Simulation summary

* Zr$_{2}$SrBaO$_{6}$ (space group Imm2, No. 44), at 8 GPa: r²SCAN a-axis lattice constant 5.797 Å, cell length b 8.153 Å, c 5.832 Å, volumetric mass density 6.065 g/cc, average nearest-neighbor distance ⟨d$_{NN}$⟩ 2.169 Å, shortest bond length from Sr to its first coordination sphere 2.514 Å
* AlZnV$_{2}$ (space group P4/mmm, No. 123): GGA-PBE density of states within about 0.2 eV of the Fermi energy 0.727 states/eV per atom, mean magnitude of the group velocity on the Fermi surface 2.807 10⁵ m/s
* PtIr$_{3}$Cu$_{6}$ (space group P$\bar{6}$m2, No. 187), +2.4% biaxial strain in the (0001) plane: GGA-PBEsol V/N 13.2 Å³/atom
* MoN (space group P6$_{3}$/mmc, No. 194), -0.8% biaxial strain in the (0001) plane: r²SCAN softest optical mode frequency at q = 0 (negative if unstable) 115.0 cm⁻¹
* SrTiO3 (space group Amm2), at 3 GPa: rigid-ion Morse (force field) V/N 11.9 Å³/atom; vs experiment: SrTiO3 (Pm-3m) at ambient pressure: volume 11.85 Å³/atom (diffraction)
* Al3Ga2N3As2 (space group Cm): PET-OMat-S (machine-learned potential) Voigt–Reuss–Hill shear modulus 31.04 GPa, E$_{Hill}$ 82.80 GPa, polycrystalline Poisson's ratio ν (Hill average) 0.334, speed of sound (longitudinal, polycrystalline) 5.216 km s⁻¹, speed of sound (shear waves, polycrystal) 2.606 km s⁻¹, Θ$_{D}$ (elastic) 353.1 K
* CaO$_{2}$ (space group I4/mmm, No. 139): GGA-PBE formation energy -1.86 eV/atom; vs experiment: formation enthalpy -661 kJ/mol, or -2.28 eV/atom (298 K)
* SnMoO4 (space group Cmmm): MACE-MPA-0 (machine-learned potential) V/N 12.4 Å³/atom
* HfZrGe2O8 (space group Cm): r²SCAN low-frequency dielectric constant 12.4
* Pb$_{4}$Ge$_{5}$C (space group R3m, No. 160), on the lattice of Sn4Ge5C: GGA-PBE density of states within about 0.2 eV of the Fermi energy 0.262 states/eV per atom
* ZrS$_{2}$, free-standing 2D crystal, +4.8% uniaxial strain in its plane, at right angles to a shortest lattice vector, other dimensions held: DFT-LDA (remark: without LO-TO splitting) highest-frequency Γ mode without LO–TO splitting 332 cm⁻¹
* W$_{2}$TeO$_{9}$ (space group P$\bar{3}$m1, No. 164): PET-OMAD-S (machine-learned potential) V/N 14.0 Å³/atom